DFT results

Compound  Symmetry  Case  Method  Theoretical energy band gap [eV]  experiment
Ba2LaTaO6  R-3  -  PBE0@PBE  6.15  -
RbNaO  P4/nmm  -  DFT-PBEsol  0.85  -
Sc3SbSe3Te3  Pm  -  DFT (LDA)  0.63  -
CrZrN2Cl  F222  -  DFT-PBEsol  0.00  -
rock-salt MgS  -  +3% isotropic strain within the (001) plane  GW (G0W0 from PBE)  3.91  -
ScNbO4  P-4m2  -  DFT-PBEsol  1.86  ScNbO4 (monoclinic wolframite-type, P2/c): band gap = 4.8 eV (powder, UV-vis diffuse reflectance)
Ge2Bi2Te5  Cm  -  DFT-r2SCAN  0.26  -
WMo3S6Se2  Cm  -  DFT-PBE  0.83  -
W3NbO8  P2/m  on the lattice of Ti3NbO8  DFT-PBE  0.00  -
SrMg2Sb2  P-3m1  -  HSE03  1.41  -
AlB2N3  C2/m  -  HSEsol  4.16  -
Na2Sr2CS  P-6  uniaxial [0001] strain of +3%  HSE03  0.47  -
In3Al2BN6  P3m1  -  PW91  0.63  -
SnGeO4  Cmmm  -  DFT-PBE  0.96  -
NaNbCl6  -  sheet, +3% biaxial strain in its plane  HSE06@PBE  4.02  -
CaAl2  I4/mmm  fixed CaCd2 cell  DFT-PBEsol  0.00  -
SnGe3SSe3  Pm  +1.5% uniaxial strain along [001]  GW (G0W0 from PBE)  0.82  -
MgCdSn2O4  Pm  -  mBJ  1.40  -
antiperovskite Fe3RhN  Pm-3m  +0.5% isotropic strain within the (001) plane  DFT-PBEsol  0.00  -
HfNb3N4  R-3m  -  revPBE  0.00  -
B1 AlN  -  -  DFT (LDA)  4.61  AlN (2H, P63mc): band gap = 6.2 eV (300 K)
NaLaTi2O6  P4/mmm  uniaxial [010] strain of -1.2%  DFT-PBE  1.92  -
MgCd2Se3  P2_1  uniaxial [010] strain of +1%  HSE03  1.97  -
WMo2S4Se2  Cm  uniaxial [010] strain of -0.75%  PBE+D3(BJ)  0.80  -